r2SCAN meta-GGA predicts that MgHfF6 in C2/m (at the lattice parameters of MgTiF6) (remark: without LO-TO splitting) has a highest Γ-point phonon frequency of 678 cm-1.
PET-MAD-S 1.6 (machine-learned potential) gives Li2Ga2Se3Te in C2 (remark: without LO-TO splitting) a highest Γ-point phonon frequency of 343 cm-1.
PET-OMat-S (machine-learned potential) gives NbNi2Si2 in I4/mmm (remark: without LO-TO splitting) a highest Γ-point phonon frequency of 536 cm-1.
DFT-LDA gives NiCu in Pm-3m (remark: without LO-TO splitting) a highest Γ-point phonon frequency of 282 cm-1.
r2SCAN meta-GGA gives In4NAs2Sb in P3m1 (remark: without LO-TO splitting) a highest Γ-point phonon frequency of 503 cm-1.
r2SCAN meta-GGA predicts that Zn5Cu4 in I4/mmm (at 8 GPa) (remark: without LO-TO splitting) has a highest Γ-point phonon frequency of 227 cm-1.
r2SCAN meta-GGA gives SiC in Imm2 (under biaxial strain of +3% in the (001) plane) (remark: without LO-TO splitting) a highest Γ-point phonon frequency of 805 cm-1. In the lab, unstrained SiC (3-layer polytype, F-43m) shows a highest zone-centre phonon of 795 cm⁻¹ (Raman).
PET-MAD-S 1.6+D3(BJ) (machine-learned potential) predicts that CS2 in R-3c (remark: without LO-TO splitting) has a highest Γ-point phonon frequency of 1568 cm-1. When CS2 (Cmce) is measured, the highest zone-centre phonon is 1530 cm⁻¹ (ATR infrared).
DFT-LDA gives Mg2Ga2S2Se3 in P-3m1 (remark: without LO-TO splitting) a highest Γ-point phonon frequency of 455 cm-1.
HSEsol gives TaNb in P21/m (remark: without LO-TO splitting) a highest Γ-point phonon frequency of 195 cm-1.
PET-OMat-S (machine-learned potential) gives LaPd2SbAs in Cmcm (at the lattice parameters of LaMn2SbAs) (remark: doubtful: it relaxed to a cell whose proportions differ from the given one's by over 8%; without LO-TO splitting) a highest Γ-point phonon frequency of 218 cm-1.
GGA-PBEsol predicts that MgInNO in Pmc21 (remark: without LO-TO splitting) has a highest Γ-point phonon frequency of 584 cm-1.
GGA-PBEsol predicts that In2Al4P3Sb3 in P3m1 (on the lattice of In2Ga4P3Sb3) (remark: without LO-TO splitting) has a highest Γ-point phonon frequency of 442 cm-1.
SevenNet-0 (machine-learned potential) predicts that hexagonal perovskite BaNiO3 (under uniaxial strain of -2% in the [0001] direction) (remark: without LO-TO splitting) has a highest Γ-point phonon frequency of 539 cm-1.
GGA-PBEsol gives Cd8Al in I4/mmm (remark: without LO-TO splitting) a highest Γ-point phonon frequency of 160 cm-1.
r2SCAN meta-GGA gives MoNi4 in I4/m (+3% biaxial strain in the (001) plane, other dimensions held) (remark: without LO-TO splitting) a highest Γ-point phonon frequency of 230 cm-1.